Computed values

HSE06@PBE predicts that Pb5S4Se (space group Immm, No. 71) has a calculated bandgap of 0.81 eV.
HSE06@PBE gives the (11-20) surface of Li2TaNbO6 (space group R-3, No. 148) (10.4 Å thick) (remark: doubtful: the cells may differ in a second way, such as a distortion that only some of them made, so their differences needn't come from the stated change) a calculated bandgap of 5.14 eV.
Experimentally, bulk GaN (wurtzite, P63mc) has a band gap of 3.42 eV (300 K). HSE06@PBE predicts that the (10-10) surface of wurtzite GaN (space group P63mc) (5.6 Å film) has a calculated bandgap of 2.94 eV.
DFT-PBEsol predicts that thortveitite-type YDS has a calculated bandgap of 4.70 eV.
When bulk PbSnS2 (Pnma) is measured, the optical gap is 1.05 eV. HSE06@PBE predicts that the (010) surface of PbSnS2 (space group Amm2, No. 38) (10.2 Å thick) has a calculated bandgap of 1.53 eV.
Measurements on MgO (Fm-3m) find a band gap of 7.8 eV (rock-salt, approximate). PBE+D3 predicts that B1 magnesia has a calculated bandgap of 4.52 eV.
DFT-PBE predicts that a (111)-oriented slab of magnesium germanide (thickness ≈ 11 Å, Be substituted for the outermost Mg) has a calculated bandgap of 0.33 eV.
HSE06@PBE gives the (010) surface of CdZn2SSe2 (space group Cm) (8.1 Å film) a calculated bandgap of 2.67 eV.
DFT-PBEsol predicts that the (010) surface of LiLa2TaO6 (space group P21/c) (8.6 Å film) has a calculated bandgap of 3.42 eV.
Experimentally, bulk AlSb (F-43m) has a band gap of 1.62 eV (300 K). DFT-r2SCAN gives the (110) surface of aluminum antimonide (space group F-43m, No. 216) (6.5 Å thick) a calculated bandgap of 0.00 eV.
Experimentally, WTe2 (1T', 6-layer polytype) has a band gap of 0.06 eV (quantum spin Hall monolayer on bilayer graphene/6H-SiC, scanning tunneling spectroscopy). DFT-PBE gives a two-dimensional (2D) nanosheet of 2H-tungsten telluride (thickness of 3 layers) a calculated bandgap of 0.93 eV.
Experiment gives bulk Ga2O3 (β, C2/m) an optical gap of 4.7 eV (single crystal, (100) face, UV transmission). DFT-PBEsol predicts that the (100) surface of beta-Ga2O3 (space group C2/m) (11.9 Å film) has a calculated bandgap of 2.20 eV.
Experimentally, bulk BaTeO3 (P21/m) has a band gap of 3.7 eV (powder, diffuse reflectance). DFT-PBEsol predicts that the (001) surface of barium tellurite (space group P21/m, No. 11) (20.3 Å thick) has a calculated bandgap of 2.43 eV.
When bulk PtNiSi (P-62m) is measured, the band gap is 0 eV (metallic, no gap). DFT-PBEsol gives the (110) surface of PtNiSi (space group F-43m, No. 216) (7.8 Å thick) a calculated bandgap of 0.00 eV.
WC gives the (11-20) surface of IrPtAl3 (space group P3m1) (8.4 Å film) a calculated bandgap of 0.00 eV.
HSE03 predicts that Hf2ZrTiO8 (space group P1, No. 1) has a calculated bandgap of 4.55 eV.
DFT-r2SCAN gives the (100) surface of Fe2CoNi (space group Imm2, No. 44) (3.7 Å thick) a calculated bandgap of 0.00 eV.
DFT-PBE gives InGaAl2O6 (space group Cm, No. 8) a calculated bandgap of 2.50 eV.
In the lab, HfS2 (P-3m1) shows a band gap of 2.06 eV (an indirect gap, at 20 K, by optical transmittance and thermoreflectance, on a single crystal). DFT-HSE06 predicts that a sheet of 1T-HfS2 (space group P-3m1) (3 layers) has a calculated bandgap of 1.91 eV.
HSE06@PBE predicts that SnGe2O6 (space group C2, No. 5) has a calculated bandgap of 4.23 eV.
DFT (LDA) gives a two-dimensional (2D) nanosheet of PdTa2S3Se3 (space group Cm, No. 8) (thickness of 2 layers) a calculated bandgap of 0.00 eV.
DFT (LDA) gives a two-dimensional (2D) nanosheet of O1-nickel dioxide (thickness of 2 layers) a calculated bandgap of 0.91 eV.
Experiment gives TlBi2 (P6/mmm) a band gap of 0 eV (a metal, no gap). DFT-PBE predicts that TlBi2 (space group P6/mmm, No. 191) has a calculated bandgap of 0.00 eV.
DFT-HSE06 gives a (11-20)-oriented slab of NaCrSe2 (ca. 8 Å thick, in the ordered crystal's own setting, outermost Na sites occupied by Hg) a calculated bandgap of 0.76 eV.